{"compound": "Sc2BiSb", "space_group": "P63/mmc", "method": "r2SCAN+rVV10", "shear modulus of elasticity [GPa]": 40.7, "elastic modulus [GPa]": 102, "Poisson's ratio σ": 0.25, "mass density [g/cc]": 6.67, "bulk modulus −V(∂P/∂V) [GPa]": 69.1, "A^U": 0.49}
{"compound": "MnPd₂Au₆", "space_group": "C2/m, #12", "method": "DFT-r2SCAN", "shear modulus of elasticity [GPa]": 37.5, "elastic modulus [GPa]": 104, "Poisson's ratio σ": 0.39, "mass density [g/cc]": 16.1, "bulk modulus −V(∂P/∂V) [GPa]": 154, "A^U": 0.90}
{"compound": "CrMnAs", "space_group": "P4/nmm, #129", "method": "DFT-r2SCAN", "shear modulus of elasticity [GPa]": 38.5, "elastic modulus [GPa]": 98.3, "Poisson's ratio σ": 0.28, "mass density [g/cc]": 6.25, "bulk modulus −V(∂P/∂V) [GPa]": 71.2, "A^U": 0.38}
{"compound": "Cu₂CdSiTe₂S₂", "space_group": "C2, #5", "method": "DFT-r2SCAN", "shear modulus of elasticity [GPa]": 26.7, "elastic modulus [GPa]": 70.4, "Poisson's ratio σ": 0.32, "mass density [g/cc]": 5.25, "bulk modulus −V(∂P/∂V) [GPa]": 65.0, "A^U": 0.88}
{"compound": "PtBr₂", "space_group": "R3̄m, #166", "method": "r2SCAN+rVV10", "shear modulus of elasticity [GPa]": 6.2, "elastic modulus [GPa]": 16.5, "Poisson's ratio σ": 0.33, "mass density [g/cc]": 7.28, "bulk modulus −V(∂P/∂V) [GPa]": 16.2, "A^U": 3.5, "measured": "PtBr2 (phase not stated): density = 6.65 g/cm³ (298 K)"}
{"compound": "La₄PdPt₃", "space_group": "Pmm2, #25", "method": "DFT-r2SCAN", "shear modulus of elasticity [GPa]": 21.0, "elastic modulus [GPa]": 58.2, "Poisson's ratio σ": 0.38, "mass density [g/cc]": 10.2, "bulk modulus −V(∂P/∂V) [GPa]": 84.1, "A^U": 0.70}
{"compound": "NbAs", "space_group": "P6₃/mmc, #194", "method": "DFT-r2SCAN", "shear modulus of elasticity [GPa]": 86.2, "elastic modulus [GPa]": 220, "Poisson's ratio σ": 0.28, "mass density [g/cc]": 7.93, "bulk modulus −V(∂P/∂V) [GPa]": 160, "A^U": 3.0, "measured": "NbAs (tetragonal, I41md): density = 7.93 g/cm³, bulk modulus = 179.6 GPa (powder, 300 K, high-pressure XRD)"}
{"compound": "Pd₂CuIn", "space_group": "I4/mmm, #139", "method": "DFT-r2SCAN", "shear modulus of elasticity [GPa]": 51.5, "elastic modulus [GPa]": 139, "Poisson's ratio σ": 0.35, "mass density [g/cc]": 10.7, "bulk modulus −V(∂P/∂V) [GPa]": 154, "A^U": 0.96}